DFT results

PBE predicts that LiZnP (space group F-43m) (+2% biaxial strain in the (001) plane) has a volume of 16.2 Å³ per atom. In the lab, unstrained LiZnP (F-43m) shows a volume of 16.08 Å³/atom (diffraction).
HSE06@PBE predicts that rhombohedral NbTaLi2O6 (space group R-3) (at 6 GPa) has a calculated band gap of 4.85 eV.